{"compound": "C₆Si₅Sn(101̄0) surface", "space_group": "P31m, no. 157", "system": "9.5 Å thick", "method": "LDA", "computed bandgap energy [eV]": 1.7}
{"compound": "RuSeTe(010) surface", "space_group": "Pmn2₁, no. 31", "system": "6.2 Å thick", "method": "PBEsol", "computed bandgap energy [eV]": 0.0}
{"compound": "ordered Mg₀.₂₅Zn₀.₇₅O(112̄0) surface", "space_group": "P3m1, no. 156", "system": "4.9 Å thick", "observed": "Mg0.25Zn0.75O (alloy, P63mc): band gap = 3.83 eV (film, optical absorption)", "method": "PBE+D3", "computed bandgap energy [eV]": 1.9}
{"compound": "ordered AlP₀.₅As₀.₅(112̄0) surface", "space_group": "P3m1, no. 156", "system": "11.9 Å thick", "method": "HSE06", "computed bandgap energy [eV]": 2.3}
{"compound": "ordered Zr₀.₅Ti₀.₅O₂(100) surface", "space_group": "Pmma, no. 51", "system": "7.8 Å thick", "observed": "bulk Zr0.5Ti0.5O2 (alloy, Pbcn): band gap = 3.65 eV (diffuse reflectance at room temperature)", "method": "r²SCAN", "computed bandgap energy [eV]": 2.8}
{"compound": "tin dioxide (SnO₂)", "space_group": "P3₂21, no. 154", "system": "(0001) slab, 12.8 Å thick", "observed": "bulk SnO2 (tetragonal, P42/mnm): band gap = 3.6 eV", "method": "HSE06@PBE", "computed bandgap energy [eV]": 3.0}
{"compound": "C₅HfTa₃W", "space_group": "Imm2, no. 44", "method": "PBEsol", "computed bandgap energy [eV]": 0.0}
{"compound": "HfO₁₄Si₂Y₄Zr", "space_group": "Cm, no. 8", "method": "HSE06@PBE", "computed bandgap energy [eV]": 6.4}